Computed values

* rhombohedral bismuth(III) telluride (space group R-3m), freestanding sheet, thickness 1 layer: PBE+D3(BJ) ionization energy 5.37 eV; vs measured: Bi2Te3 (R-3m): ionisation energy = 5.3 eV (photoemission threshold)
* Ge2SSe (space group Pmc21), freestanding sheet, 3-layer: LAK (remark: doubtful) ionization energy 4.70 eV; vs measured: Ge2SSe (alloy, Pnma): ionisation energy = 5.6 eV (XPS)
* (0001)-oriented beta-silicon nitride surface, t_film = 5.8 Å: r2SCAN+D4 ionization energy 6.35 eV
* Ga5PAs4 (space group R3m), (11-20) surface, 8.1 Å film: DFT (PBE) ionization energy 5.03 eV
* (001)-oriented rock-salt silver(I) chloride surface, t_film = 11.2 Å: DFT (LDA) ionization energy 5.97 eV; vs measured: AgCl (Fm-3m): ionisation energy = 6 eV (photoemission threshold)
* (10-10)-oriented wurtzite indium(III) phosphide surface, t_film = 10.9 Å: PBE+D3(BJ) ionization energy 5.11 eV; vs measured: InP (F-43m): ionisation energy = 5.75 eV
* TiO2-II (space group Pbcn), (001) surface, 4.9 Å film: hybrid DFT (HSE06) ionization energy 8.03 eV; vs measured: TiO2 (P42/mnm): ionisation energy = 7.57 eV (single crystal, (001) face, UPS work function plus XPS valence-band edge)
* (100)-oriented In3P2As surface (space group Imm2), t_film = 8.3 Å: revPBE ionization energy 5.02 eV
* SrSbBr (space group Fdd2), (100) surface, 4.9 Å film: DFT (PBEsol) (remark: doubtful: the cells may differ in a second way, such as a distortion that only some of them made, so their differences needn't come from the stated change) ionization energy 4.11 eV
* BiSbTe3 (space group R3m), sheet, 3 layers: PBE+D3(BJ) (remark: doubtful) ionization energy 4.80 eV
* (100)-oriented KAg2SbTe4 surface (space group I-42m), t_film = 11.0 Å: DFT (PBEsol) ionization energy 4.72 eV
* (11-20)-oriented aluminum oxide surface (space group R-3), t_film = 9.6 Å: DFT (PBEsol) ionization energy 7.34 eV
* (100)-oriented In2AlNAs2 surface (space group Imm2), t_film = 7.7 Å: DFT (r2SCAN) ionization energy 4.99 eV
* rhombohedral molybdenum disulphide, freestanding sheet, 2-layer: r2SCAN+D3(BJ) (remark: doubtful) ionization energy 5.65 eV; vs measured: MoS2 (2H monolayer, P63/mmc): ionisation energy = 6.02 eV (monolayer, UPS)
* Al3BN4, freestanding sheet: DFT (LDA) ionization energy 5.65 eV
* (11-20)-oriented Al5PAs4 surface (space group R3m), t_film = 6.0 Å: rev-vdW-DF2 ionization energy 5.56 eV